AgBF5 (P4/n): calculated and measured properties

Lattice constant a. Calculations give 6.604 Å with r2SCAN. Measurements give 6.699 Å (diffraction).

Lattice constant c. Calculations give 4.026 Å with r2SCAN. Measurements give 4.012 Å (diffraction).

Volume. Calculations give 12.63 Å³/atom with r2SCAN, 12.62 Å³/atom with r²SCANh, 13.85 Å³/atom with PBE, 12.21 Å³/atom with r²SCAN+rVV10, 13.6 Å³/atom with SevenNet-l3i5 (machine-learned potential) and 12.77 Å³/atom with PBEsol. Experiment gives 12.86 Å³/atom (diffraction).